{"formula": "Cd2MnS3", "sg": "P63mc", "xc": "PBEsol", "remark": "not the ground state", "wavenumber of the lowest-lying optical phonon at the Brillouin zone centre (negative if imaginary) [1/cm]": 25.33}
{"formula": "orthorhombic TaWTi2C4", "sg": "Pmm2", "xc": "PBEsol", "θD from the mean sound velocity [K]": 485.4}
{"formula": "tetragonal CsAgMgTe2", "sg": "I-4m2", "case": "constrained to the CsAgCdTe2 lattice", "xc": "r2SCAN", "wavenumber of the lowest-lying optical phonon at the Brillouin zone centre (negative if imaginary) [1/cm]": 41.43, "one-third of the trace of the high-frequency dielectric tensor": 5.346, "static refractive index n(0) averaged over directions": 2.312, "optical anisotropy Δn (ne − no)": -0.172}
{"formula": "monoclinic Na4H2O2BrCl", "sg": "Pm", "case": "-3% uniaxial strain parallel to [010]", "xc": "PBEsol", "wavenumber of the lowest-lying optical phonon at the Brillouin zone centre (negative if imaginary) [1/cm]": 65.04}
{"formula": "trigonal PtTe2", "sg": "P-3m1", "case": "-0.8% (0001) biaxial strain", "xc": "r2SCAN", "wavenumber of the lowest-lying optical phonon at the Brillouin zone centre (negative if imaginary) [1/cm]": 114.9}
{"formula": "cubic Mg4P6N12S", "sg": "I-43m", "xc": "r2SCAN+D4", "V/N [Å^3/atom]": 12.3, "lab value": "volume = 12.37 Å³/atom (diffraction)"}
{"formula": "rhombohedral SnHgS2", "sg": "R3m", "xc": "GLLB-SC", "calculated E_gap [eV]": 1.19}
{"formula": "trigonal In4Al2PSb5", "sg": "P3m1", "xc": "GAM", "wavenumber of the lowest-lying optical phonon at the Brillouin zone centre (negative if imaginary) [1/cm]": 24.42}
{"formula": "cubic MgTiRhAl", "sg": "F-43m", "case": "constrained to the MgTiRhGa lattice", "xc": "TM", "calculated smallest direct gap [eV]": 1.384}
{"formula": "tetragonal Fe6PbSi", "sg": "P4/mmm", "xc": "PBEsol+SOC", "N(E) within ~0.2 eV of EF [states/eV per atom]": 0.792, "maximum atom-resolved spin moment [μB]": 2.626, "largest orbital moment magnitude on any atom [μB]": 0.075}
{"formula": "Sc8Zr2ZnHg", "sg": "I4/mmm", "xc": "HSE12s", "N(E) within ~0.4 eV of EF [states/eV per atom]": 1.026}
{"formula": "Cd3ZnSTe3", "sg": "R3m", "xc": "AM05+U", "hole effective mass (harmonic mean over directions) [m_0]": 0.148}
{"formula": "orthorhombic Au2GeTe3", "sg": "Imm2", "xc": "TPSS", "remark": "doubtful: it includes the strain energy of another functional's geometry", "enthalpy of formation [eV per atom]": 0.05}
{"formula": "cubic Mg2Si", "sg": "Fm-3m", "case": "-1% uniaxial strain parallel to [111]", "xc": "HSE06", "calculated E_gap [eV]": 0.51, "lab value": "unstrained Mg2Si (Fm-3m): band gap = 0.77 eV (extrapolated to 0 K)"}
{"formula": "zinc-blende CdS", "xc": "TASK", "calculated smallest direct gap [eV]": 2.607, "lab value": "band gap = 2.42 eV (sphalerite, 298 K)"}
{"formula": "rhombohedral GaSF", "sg": "R3m", "case": "at 8 GPa", "xc": "r2SCAN+D3(BJ)", "remark": "without LO-TO splitting", "ω_max(Γ) [1/cm]": 658}
{"formula": "Zr2SSe2Te", "sg": "P3m1", "xc": "HSE06+D3(BJ)", "elastic modulus C33 [GPa]": 60.97, "elastic modulus C44 [GPa]": 19.19, "Poisson's ratio from the Hill-averaged bulk and shear moduli": 0.213}
{"formula": "tetragonal AgZn2AlO4", "sg": "I-42m", "xc": "PET-OMat-S (machine-learned potential)", "remark": "without LO-TO splitting", "ω_max(Γ) [1/cm]": 699}
{"formula": "cubic ScZrRhCu", "sg": "F-43m", "case": "+2.25% (001) biaxial strain", "xc": "PBEsol", "V/N [Å^3/atom]": 17.0}
{"formula": "monoclinic ZnCd2C3N6", "sg": "C2/m", "case": "at 16 GPa", "xc": "r2SCAN", "remark": "without LO-TO splitting", "ω_max(Γ) [1/cm]": 2154}
{"formula": "rhombohedral ordered Zr0.25Ti0.75S2", "sg": "R-3m", "case": "at 6 GPa", "xc": "LDA", "remark": "without LO-TO splitting", "ω_max(Γ) [1/cm]": 403}
{"formula": "SrScNiAs2", "sg": "I-4m2", "xc": "PBEsol", "elastic modulus C33 [GPa]": 65.71, "elastic modulus C44 [GPa]": 26.80, "Poisson's ratio from the Hill-averaged bulk and shear moduli": 0.317, "vL (polycrystal) [km/s]": 4.181, "aggregate shear-wave velocity VS [km/s]": 2.162, "θD from the mean sound velocity [K]": 262.4}
{"formula": "Mo3Ir", "sg": "Pm-3n", "case": "-2% uniaxial strain along [111]", "xc": "HSE06", "N(E) within ~0.2 eV of EF [states/eV per atom]": 0.829, "energy difference ΔE with respect to the unstrained lattice [meV/atom]": 5.196, "uniaxial stress (+ tensile, − compressive) [GPa]": -5.409}
{"formula": "NbTaV", "sg": "Imma", "case": "+4.5% shear strain between [100] and [001]", "xc": "HSE06", "remark": "without LO-TO splitting", "ω_max(Γ) [1/cm]": 318}